First-principles data

Q: What does r2SCAN meta-GGA give for TiSnO<sub>4</sub> (space group No. 141)?
A: The volume is 12.1 Å³ per atom.

Q: What does r2SCAN meta-GGA give for Na2HgS2 (space group I4/mmm)?
A: The volume is 25.9 Å³ per atom.

Task: estimate the MACE-MPA-0 (machine-learned potential) result for K<sub>2</sub>Rb<sub>2</sub>SeTe (space group No. 160).
Answer: volume 46.1 Å³ per atom

Task: estimate the Stillinger-Weber (force field) result for CdHgTe<sub>2</sub> (space group No. 115).
Answer: volume 33.8 Å³ per atom

Q: What does PET-OMat-S (machine-learned potential) give for LiMgPdSn-type MnCoNiAl?
A: The volume is 11.9 Å³ per atom.

Task: estimate the HSE06 hybrid DFT result for LaGaSe<sub>2</sub> (space group No. 26).
Answer: volume 24.8 Å³ per atom

Q: What does r²SCAN+rVV10+SOC give for Sn3TeSe5 (space group R3) (+0.75% biaxial strain in the (0001) plane)?
A: The volume is 27.7 Å³ per atom.

Task: estimate the PBEsol+D3(BJ) result for Na<sub>2</sub>SrO<sub>2</sub> (space group No. 164).
Answer: volume 14.5 Å³ per atom

Task: estimate the DFT (PBEsol) result for Na<sub>2</sub>TiTeO<sub>6</sub> (space group No. 225).
Answer: volume 11.4 Å³ per atom

Q: What does r2SCAN meta-GGA give for CsInRuH<sub>6</sub> (space group No. 149)?
A: The volume is 14.6 Å³ per atom.

Experiment gives unstrained VNi3 (I4/mmm) a volume of 11.14 Å³/atom (diffraction).
Q: What does TM give for D022 VNi<sub>3</sub> (space group No. 139) (biaxial ε<sub>∥</sub> = +1.5%, (001) plane)?
A: The volume is 11.0 Å³ per atom.

Q: What does SOGGA11 give for In2SiSTe2 (space group P3m1) (remark: doubtful: it relaxed to a cell whose proportions differ from the given one's by over 8%)?
A: The volume is 24.6 Å³ per atom.